crystal & symmetry & case & method & electron work function [eV] & observed \\
\hline
TaTiSi (010) & Fddd & - & DFT (r2SCAN) & 3.91 & - \\
GaCo$_{5}$Sc$_{2}$B$_{2}$ (201) & P4/mbm & - & DFT (r2SCAN) & 4.14 & - \\
Zr$_{5}$HfN$_{5}$ (010) & C2/m & - & DFT (PBEsol) & 2.69 & - \\
Mo & Im-3m & (110) surface & DFT (r2SCAN) & 4.58 & work function 4.95 eV ((110) face) \\
ZnTiHfN (010) & Cmcm & - & DFT (r2SCAN) & 4.78 & - \\
NbTi$_{5}$C$_{4}$ (100) & C2/m & - & DFT (r2SCAN) & 3.55 & - \\
Tb$_{5}$Ge$_{3}$C (10$\bar{1}$2) & P6$_{3}$/mcm & - & DFT (r2SCAN) & 3.16 & - \\
MgZn2-type Mg$_{2}$Ba (10$\bar{1}$0) & - & - & DFT (r2SCAN) & 2.34 & - \\
CuIr$_{2}$Tm$_{2}$ (101) & Immm & - & DFT (r2SCAN) & 3.16 & - \\
Sn$_{3}$Ni$_{20}$B$_{6}$ (100) & Fm$\bar{3}$m & non-spin-polarized & RPBE & 4.49 & - \\
NiPtSi2 & P21/m & (001) surface, no spin & DFT (r2SCAN) & 4.79 & - \\
Cu$_{4}$La$_{5}$As$_{4}$O$_{4}$Cl$_{2}$ (001) & I4/mmm & - & DFT (r2SCAN) & 5.00 & - \\
Au$_{4}$Pd$_{4}$Sc (411) & I4/mmm & - & DFT (r2SCAN) & 4.69 & - \\
full-Heusler VRu$_{2}$Ge (331) & - & - & DFT (r2SCAN) & 4.30 & - \\
NiTiGe (101) & Pnma & non-spin-polarized & DFT (r2SCAN) & 4.14 & - \\
ScHf3Zr2 & P-62m & (30-32) surface & DFT (r2SCAN) & 3.51 & - \\
Rh$_{4}$NiY$_{2}$B$_{4}$ (133) & Fmmm & non-spin-polarized & DFT (r2SCAN) & 3.94 & - \\
Ga$_{3}$Y$_{5}$ (10$\bar{1}$1) & P6$_{3}$/mcm & - & DFT (r2SCAN) & 3.17 & - \\
MoYN$_{2}$ (103) & Pnma & - & DFT (r2SCAN) & 3.77 & - \\
MgAg2Au & I4/mmm & (111) surface & DFT (r2SCAN) & 4.20 & - \\
Al$_{2}$Li$_{3}$ (01$\bar{1}$5) & R$\bar{3}$m & - & DFT (r2SCAN) & 3.83 & - \\
RhIrO4 & Cmmm & (130) surface & DFT (r2SCAN) & 5.98 & - \\
Hf$_{2}$N (111) & P4$_{2}$/mnm & - & DFT (r2SCAN) & 4.06 & - \\
Al$_{4}$U (103) & Imma & - & DFT (r2SCAN) & 3.93 & - \\